Computed values

r2SCAN+D4 gives ICl (iodine(I) chloride) (Pnma, #62) a volume of 33.1 Å³/atom. Experimentally, ICl (P21/c) has a volume of 35.72 Å³/atom (diffraction).